Simulation summary

| compound | symmetry | system | functional | remark | result | experimental value |
|---|---|---|---|---|---|---|
| Al2CS | R3m, no. 160 | - | DFT-HSE06 | - | calculated largest E_g near the Fermi energy 1.707 eV; calculated E_LUMO − E_HOMO 1.707 eV | - |
| Zn8S5Se3 | P3m1 | P substituting for S (site 1 of 5), 20% P | PBE+U | - | calculated largest E_g near the Fermi energy 0.739 eV; calculated E_LUMO − E_HOMO 0.000 eV | - |
| HfZrO4 | I-4m2, no. 119 | neutral hafnium on the zirconium site, 30-atom cell | DFT-HSE06 | - | calculated largest E_g near the Fermi energy 5.789 eV; calculated E_LUMO − E_HOMO 5.789 eV | - |
| tetragonal PbTiO3 | P4mm | - | DFT-HSE06 | - | calculated largest E_g near the Fermi energy 2.898 eV; calculated E_LUMO − E_HOMO 2.898 eV | - |
| K2NaGaP2 | C2/c, no. 15 | neutral gallium on the phosphorus site, 24-atom cell | HSE06@PBE | - | calculated largest E_g near the Fermi energy 0.723 eV; calculated E_LUMO − E_HOMO 0.621 eV | - |
| Si3GeO8 | Cmmm | neutral Si vacancy (site 1 of 2), 24-atom cell | DFT-PBE | doubtful: the moment doesn't fit the electron count, so bands are partly filled on this k-mesh | calculated largest E_g near the Fermi energy 3.432 eV; calculated E_LUMO − E_HOMO 0.000 eV | - |
| MnO | R-3m, no. 166 | neutral missing oxygen atom, 28-atom cell | DFT-r2SCAN | - | calculated largest E_g near the Fermi energy 1.281 eV; calculated E_LUMO − E_HOMO 1.281 eV | undoped MnO (Fm-3m): band gap = 3.6 eV (298 K) |
| Sc2AlN3 | P-3m1, no. 164 | - | DFT (LDA) | - | calculated largest E_g near the Fermi energy 0.223 eV; calculated E_LUMO − E_HOMO 0.223 eV | - |
| wurtzite ZnO | P63mc | neutral Zn vacancy, 36-atom cell | vdW-DF-C09 | doubtful: the moment doesn't fit the electron count, so bands are partly filled on this k-mesh | calculated largest E_g near the Fermi energy 1.025 eV; calculated E_LUMO − E_HOMO 0.000 eV | undoped ZnO (wurtzite, P63mc): band gap = 3.37 eV |
| Al2B3N5 | C2, no. 5 | - | DFT-PBE | - | calculated largest E_g near the Fermi energy 3.298 eV; calculated E_LUMO − E_HOMO 3.298 eV | - |
| matlockite-type BaFCl | P4/nmm | neutral Ba vacancy, 24-atom cell | DFT-r2SCAN | - | calculated largest E_g near the Fermi energy 6.495 eV; calculated E_LUMO − E_HOMO 0.000 eV | - |
| PbWO4 | C2/c | neutral W-on-Pb antisite, 24-atom cell | DFT-HSE06 | - | calculated largest E_g near the Fermi energy 2.285 eV; calculated E_LUMO − E_HOMO 0.830 eV; net magnetic moment of the simulation cell (spin only) 2 μ_B; largest on-site spin moment 1.730 μ_B | undoped PbWO4 (I41/a): optical gap = 4.3 eV (exciton peak from polarized reflectivity) |
| Ga2AlAs2Sb | Imm2, no. 44 | neutral missing arsenic atom (next to 4 Ga), 30-atom cell | DFT-PBE | - | calculated largest E_g near the Fermi energy 0.217 eV; calculated E_LUMO − E_HOMO 0.000 eV | - |
| t-ZrO2 | - | neutral native zirconium interstitial, 24-atom cell | PBE0 | - | calculated largest E_g near the Fermi energy 2.775 eV; calculated E_LUMO − E_HOMO 2.567 eV | undoped ZrO2 (tetragonal, P42/nmc): band gap = 5.8 eV |
| SiGe3C4 | P-43m | - | optB88-vdW | - | calculated largest E_g near the Fermi energy 1.869 eV; calculated E_LUMO − E_HOMO 1.869 eV | - |
| Mg3Zn5O8 | Amm2 | Ni substituting for Zn (site 1 of 3), 20% Ni | HSE03 | - | calculated largest E_g near the Fermi energy 1.320 eV; calculated E_LUMO − E_HOMO 1.320 eV; net magnetic moment of the simulation cell (spin only) 2 μ_B; largest on-site spin moment 1.722 μ_B | - |
| Sn4Si3GeO16 | Imm2, no. 44 | neutral missing tin atom (site 3 of 4), 24-atom cell | DFT-r2SCAN | - | calculated largest E_g near the Fermi energy 1.740 eV; calculated E_LUMO − E_HOMO 0.000 eV | - |
| InAlAs2 | P1, no. 1 | - | LAK | - | calculated largest E_g near the Fermi energy 1.556 eV; calculated E_LUMO − E_HOMO 1.556 eV | - |
| In2AlN3 | P3m1, no. 156 | gallium dopant on an aluminum site, 1 in 4 | HSE06@PBE | - | calculated largest E_g near the Fermi energy 1.240 eV; calculated E_LUMO − E_HOMO 1.240 eV | - |
| W4Se5S3 | Cm, no. 8 | - | DFT-HSE06 | - | calculated largest E_g near the Fermi energy 1.420 eV; calculated E_LUMO − E_HOMO 1.420 eV | - |
| Ga6P5As | Pmm2 | - | HSE06@PBE | - | calculated largest E_g near the Fermi energy 2.104 eV; calculated E_LUMO − E_HOMO 2.104 eV | - |
| BaCaTi2O6 | Amm2, no. 38 | neutral missing titanium atom, 30-atom cell | DFT-PBE | - | calculated largest E_g near the Fermi energy 1.847 eV; calculated E_LUMO − E_HOMO 1.847 eV | - |
| CdZn2Te3 | P3m1, no. 156 | copper dopant on a zinc site (site 1 of 2), 1 in 8 | DFT-r2SCAN | - | calculated largest E_g near the Fermi energy 1.297 eV; calculated E_LUMO − E_HOMO 0.000 eV | - |
| MgH4O2Cl2 | C2/m | - | DFT-HSE06 | - | calculated largest E_g near the Fermi energy 6.820 eV; calculated E_LUMO − E_HOMO 6.820 eV | - |